{"formula": "Al2 Ba1 O4", "sg": "P6322", "xc": "MACE-MPA-0 (machine-learned potential)", "cell volume per atom [Å³ per atom]": 15.5, "experimental value": "volume 14.88 Å³/atom (diffraction)"}
{"formula": "Ca1 O1 S3 Sr3", "sg": "P4/mmm", "xc": "rSCAN", "cell volume per atom [Å³ per atom]": 24.4}
{"formula": "Au1 Nb1 Ta2", "sg": "P4/mmm", "xc": "PET-OMat-S (machine-learned potential)", "cell volume per atom [Å³ per atom]": 18.1}
{"formula": "Ag2 Al3 Y1", "sg": "P6/mmm", "xc": "BLYP", "cell volume per atom [Å³ per atom]": 20.0}
{"formula": "wurtzite ZnTe", "sg": "P63mc", "case": "-2.4% biaxial strain in the (10-10) plane", "xc": "Stillinger-Weber (force field)", "cell volume per atom [Å³ per atom]": 27.7, "experimental value": "unstrained ZnTe (P63mc): volume 27.59 Å³/atom (diffraction)"}
{"formula": "Cu3 Si1", "sg": "I4/mmm", "xc": "r2SCAN", "cell volume per atom [Å³ per atom]": 11.6}
{"formula": "Al3 As1 Ga2 P4", "sg": "Imm2", "case": "+1.2% (010) biaxial strain", "xc": "GFN1-xTB (tight binding)", "cell volume per atom [Å³ per atom]": 22.2}
{"formula": "Cd1 Mg1 S2", "sg": "R3m", "case": "uniaxial [0001] strain of +0.5%", "xc": "PET-OMat-S+D3(BJ) (machine-learned potential)", "cell volume per atom [Å³ per atom]": 23.7}
{"formula": "Ca1 Mg1 Te2", "sg": "P4/mmm", "xc": "BLYP", "cell volume per atom [Å³ per atom]": 31.5}
{"formula": "Nb1 W1", "sg": "P4/nmm", "xc": "PET-OMAD-S (machine-learned potential)", "cell volume per atom [Å³ per atom]": 16.6}
{"formula": "Cr1 Ge1 S2", "sg": "R-3m", "xc": "r2SCAN", "remark": "not the ground state", "cell volume per atom [Å³ per atom]": 19.6}
{"formula": "Ba1 Fe1 O6 Te1", "sg": "P312", "xc": "PBEsol+U", "cell volume per atom [Å³ per atom]": 14.8}
{"formula": "Hf2 Mg3 Sc6 Ti1", "sg": "Cmmm", "xc": "BEEF-vdW", "cell volume per atom [Å³ per atom]": 22.9}
{"formula": "rocksalt TiN", "sg": "Fm-3m", "xc": "PET-MAD-S 1.6 (machine-learned potential)", "cell volume per atom [Å³ per atom]": 9.5, "experimental value": "volume 9.49 Å³/atom (diffraction)"}
{"formula": "WRuAl2", "sg": "Amm2", "xc": "rev-vdW-DF2", "cell volume per atom [Å³ per atom]": 14.6}
{"formula": "Mn1 P1", "sg": "Cmcm", "xc": "PET-OMat-S (machine-learned potential)", "cell volume per atom [Å³ per atom]": 11.5, "experimental value": "Mn1 P1 (Pnma): volume 12.34 Å³/atom (diffraction)"}